DFT results

Task: estimate the PBEsol result for Co in Fm3̄m.
Answer: C12 201.9 GPa, C44 167.8 GPa, max. atomic spin moment m_s 1.582 μ_B, polycrystalline Poisson's ratio ν (Hill average) 0.295, longitudinal wave speed c_L in a polycrystal 6.564 km s⁻¹ and transverse sound velocity v_t of the polycrystalline aggregate 3.542 km s⁻¹
In the lab, it shows a C12 of 160 GPa (298 K), a C44 of 92 GPa (298 K) and a Poisson's ratio of 0.337 (β (fcc), 298 K). In the lab, Co (P63/mmc) shows a longitudinal speed of sound of 5.88 km/s (293 K) and a transverse speed of sound of 3000 m/s. In the lab, Co (cubic close-packed (fcc), nanocrystalline, Fm-3m) shows an ordered moment of 1.8 μB (film, 21.6 nm, for Co, 300 K, SQUID magnetometry).

Q: What does PBE give for Ni in Fm3̄m?
A: The C12 is 165.1 GPa, the C44 is 133.9 GPa and the max. atomic spin moment m_s is 0.669 μ_B.
As measured, it has a C12 of 147.3 GPa (cubic, single crystal, 298 K), a C44 of 131.7 GPa (0 K) and an ordered moment of 0.6 μB (fcc, for Ni, 0 K, neutron diffraction).

Task: estimate the PBE result for bcc Fe.
Answer: C12 149.1 GPa, C44 102.5 GPa, max. atomic spin moment m_s 2.232 μ_B, polycrystalline Poisson's ratio ν (Hill average) 0.308, longitudinal wave speed c_L in a polycrystal 6.128 km s⁻¹ and transverse sound velocity v_t of the polycrystalline aggregate 3.230 km s⁻¹
Experimentally, it has a C12 of 141 GPa (α, single crystal), a C44 of 116 GPa (α (ferrite), single crystal), an ordered moment of 2.2 μB (for Fe, neutron scattering), a Poisson's ratio of 0.28 (α, bcc), a longitudinal speed of sound of 5950 m/s (polycrystal, electrolytic) and a transverse speed of sound of 3240 m/s (298 K, Armco iron).